| crystal | space group | system | method | remark | result | expt. |
|---|---|---|---|---|---|---|
| rhombohedral ordered Na0.5Li0.5NbO3 | #146 | - | HSE06@PBE | - | computed band-gap energy 5.07 eV | - |
| orthorhombic PdNiB | #31 | - | SevenNet-0 (machine-learned potential) | - | bulk modulus B0 202 GPa | - |
| (11-20)-oriented rhombohedral ordered LiCl0.5I0.5 surface | #166 | 4.0 Å film | DFT-HSE06 | - | computed direct band gap 5.359 eV | - |
| trigonal ordered In0.5Ga0.5Se | #164 | 2D sheet, 3 layers | r2SCAN+rVV10 | doubtful | E_vac − E_VBM 5.85 eV | - |
| tetragonal Sr2GaTaO6 | #87 | - | MACE-MPA-0+D3(BJ) (machine-learned potential) | - | cell volume per atom 12.4 Å³ per atom | volume = 12.27 Å³/atom (298 K, diffraction) |
| rhombohedral Ti3AlO6 | #146 | neutral Ti vacancy (site 1 of 3), 40-atom cell | DFT-PBEsol | - | density of electronic states g(E) within roughly 0.4 eV on either side of the Fermi level 0.500 states/eV per atom | - |
| (110)-oriented orthorhombic PdNiSi2 surface | #25 | 4.6 Å film | DFT-r2SCAN | - | mean distance to the closest neighbouring atom 2.335 angstrom; height difference between the highest and lowest nuclei in the film 2.603 angstrom; smallest interatomic separation 2.263 angstrom | - |
| monoclinic K6Cl5Br | #12 | Cl-site S (site 1 of 3), 20% S | TPSS | - | net spin magnetisation per cell 1 μ_B; largest local magnetic moment (spin contribution) 0.810 μ_B | - |
| monoclinic VNbO5 | #10 | - | revPBE | - | conduction-band effective mass 1.17 m_e | - |
| In4GaAsPSb3 | Cm | - | DFT-PBEsol | - | mixing energy relative to In4GaAs2Sb3 and In4GaP2Sb3 in the Cm structure 0.034 meV per atom | - |
| (100)-oriented tetragonal Co2Sb surface | #129 | 7.4 Å film | DFT (LDA) | doubtful: it includes the strain energy of another functional's geometry | surface energy per unit area 1.94 J/m2 | - |
| TiS2 | P-3m1 | sheet, 5 layers | rVV10 | - | work function Φ 5.93 eV | - |